Computed values

DFT-LDA gives GaIn2NAs2 (space group P3m1, No. 156) a volume of 21 Å3/atom.

MACE-MPA-0 (machine-learned potential) predicts that L10 VIr (space group P4/mmm) (+1% biaxial strain in the (100) plane) has a volume of 14 Å3/atom. Experiment gives unstrained VIr (P4/mmm) a volume of 14.00 Å³/atom (diffraction).

r2SCAN-L gives Cd4S3Se (space group I4/mmm, No. 139) (under uniaxial strain of +2% in the [100] direction) a volume of 21 Å3/atom.

DFT (PBEsol) gives La8SeO3 (space group Cm, No. 8) a volume of 27 Å3/atom.

MACE-MPA-0 (machine-learned potential) predicts that AuF3 (gold trifluoride) (space group P6_322, No. 182) has a volume of 16 Å3/atom.

LAK gives Tl2SBr6 (space group Fm-3m, No. 225) a volume of 31 Å3/atom.

DFT-LDA gives BS (boron monosulfide) (space group Fmm2, No. 42) a volume of 13 Å3/atom.

AM05 gives GaAs (gallium(III) arsenide) (space group P4_2/mnm, No. 136) a volume of 24 Å3/atom. Experimentally, GaAs (F-43m) has a volume of 22.59 Å³/atom (diffraction).